Simulation summary

r2SCAN+D4 predicts that SbAs [P63mc] has a V/N of 29 Å^3/atom. In experiments on SbAs (R-3m), the volume is 25.35 Å³/atom (diffraction).
DFT-r2SCAN predicts that cubic perovskite FeBaO3 has a formation energy of -2.2 eV atom⁻¹.
DFT-r2SCAN predicts that the (100) surface of rock-salt magnesium monosulfide has an ionization energy of 5.7 eV.
Meep, on r2SCAN with the gap of HSE06 predicts that rhombohedral SnLa2O2S2 [R-3m, rhombohedral] has a wire-grid polarizer extinction ratio at 193 nm of 21.2 dB and a WGP transmittance at 193 nm of 30 %.
DFT-HSE06 gives rhombohedral CaTl2Se2 [R-3m, rhombohedral] a calculated Eg^dir of 1.70 eV.
r2SCAN with independent particles and HSE06's gap, at 589 nm gives orthorhombic TcLaO5 [Cmcm, orthorhombic] a Δn at 589 nm (for hν < direct Eg) of 0.209 and a n at 589 nm (for ħω < direct Eg) of 2.26.
r2SCAN+rVV10 predicts that orthorhombic Zn2CdI6 [Fdd2, orthorhombic] has a G of 5 GPa and a modulus of elasticity in tension of 13 GPa.
Boltzmann equation in r2SCAN+rVV10 gives rhombohedral Sn4Zn4K7Cs3Te17 [R3m, rhombohedral] (temperature: 300) a mode-averaged phonon linewidth normalized by frequency at 300 K in r2SCAN with van der Waals corrections of 10.7 %.
DFT-r2SCAN gives the (11-20) surface of rhombohedral PbSr3O4 [R3m, rhombohedral] a surface energy per unit area of 0.6 J/m^2.
r2SCAN+rVV10 gives Hg2PoTe [Cmmm] a magnetization M of 0.0 μB per atom.
r2SCAN+rVV10 predicts that rhombohedral InYS2 [R-3m, rhombohedral] has a G of 27 GPa and a modulus of elasticity in tension of 69 GPa.
DFT-r2SCAN predicts that the (10-2) surface of monoclinic ReMoSi2 [P21, monoclinic] has a WF of 4.5 eV.
DFT-r2SCAN gives orthorhombic SnTiO4 [Cmm2, orthorhombic] a G of 101 GPa and a modulus of elasticity in tension of 259 GPa.
DFT-r2SCAN predicts that the (310) surface of cubic GaMg3N [Pm-3m, cubic] has a surface energy per unit area of 1.1 J/m^2.
DFT-HSE06 gives orthorhombic UBiBaKO7 [Ama2, orthorhombic] a V/N of 16 Å^3/atom.
DFT-r2SCAN gives cubic AlSi31C28N4 [P-43m, cubic] a magnetization M of 0.0 μB per atom.